GGA-PBEsol predicts that BaSi2 [P6/mmm] has a unit cell dimension a of 4.105 Å, a length of lattice vector c of 5.003 Å, a ρ of 4.400 g/cc, an average nearest-neighbor distance ⟨dNN⟩ of 2.729 Å and a shortest interatomic distance of 2.370 Å. Experiment gives BaSi2 (P6/mmm) a = 4.39, c = 4.83 Å (diffraction). Experiment gives BaSi2 (orthorhombic BaSi2 type, Pnma) a density of 3.54 g/cm³.